Computed values

When ZnAl2Se4 (space group P-42m) is calculated with PBEsol+U (remark: without LO-TO splitting), the ω_max(Γ) is 403 1/cm. When the strontium manganese arsenide SrMn2As2 (space group P-3m1, no. 164) is calculated with DFT-r2SCAN (remark: not the ground state; doubtful: it relaxed to a cell whose proportions differ from the given one's by over 8%), the electronic density of states near the Fermi level (within about 0.2 eV) is 0.222 states/eV per atom, the spin polarisation near the Fermi level is -48.70 % and the highest spin moment of any atom is 4.486 μ_B. When SrMn2As2 (trigonal CaAl2Si2-type, P-3m1) is measured, the ordered moment is 3.6 μB (for Mn, neutron diffraction). When the strontium gold indium germanide SrAuIn2Ge (space group I4mm, no. 107) (+1% uniaxial strain along [110]) is calculated with DFT-HSE06, the computed Eg is 0.00 eV. When Rb4Pd2AsP3 (space group Pm, no. 6) is calculated with DFT-PBEsol (remark: doubtful), the effective mass of electrons is 0.66 m_e. When intermetallic AgAl (space group Cmcm, no. 63) (on the lattice of AgSn) is calculated with r2SCAN+D3(BJ)-ATM, the electronic density of states near the Fermi level (within about 0.2 eV) is 0.362 states/eV per atom and the avg. Fermi velocity vF is 9.969 10⁵ m/s. We ran MACE-MPA-0 (machine-learned potential) on intermetallic Rh3PtAl4 (space group P4/mmm, no. 123) (remark: doubtful: the cell is unstable against strain in DFT) and found that its bulk modulus is 195 GPa. We ran DFT-HSE06 on In5N2As2Sb (space group R3m, no. 160) (remark: doubtful: it includes the strain energy of another functional's geometry) and found that its formation energy from the elements is 0.14 eV/atom. We ran MACE-MPA-0 (machine-learned potential) on intermetallic CoPt5Cu6 (space group P-62m, no. 189) and found that its bulk modulus is 184 GPa. We ran DFT-r2SCAN on LaIn2BiTe2S2 (space group P2/m, no. 10) and found that its ω_max(Γ) of the simulation cell is 216.8 1/cm. When the hafnium sulfide HfS3 (space group P21/m, no. 11) (+4.5% uniaxial strain along [010]) is calculated with PET-OMat-S+D3(BJ) (machine-learned potential), the strain energy Es is 16.66 meV per atom and the axial stress under uniaxial loading (tensile positive) is 5.858 GPa. We ran DFT-HSE06 on TaRh (space group P4/mmm) and found that its computed Eg is 0.00 eV. In the lab, TaRh (phase not stated) shows a band gap of 0 eV (a metal, no gap). We ran SOGGA on W2IrPt (space group P4/mmm) and found that its polarization-averaged intraband plasma energy is 6.273 eV, its Drude ħω_p (ab-plane component) is 6.927 eV, its orientation-averaged ρλ product is 9.965 10⁻¹⁶ Ω m², its (ρλ)_ab is 8.321 10⁻¹⁶ Ω m² and its (ρλ)_c is 16.48 10⁻¹⁶ Ω m².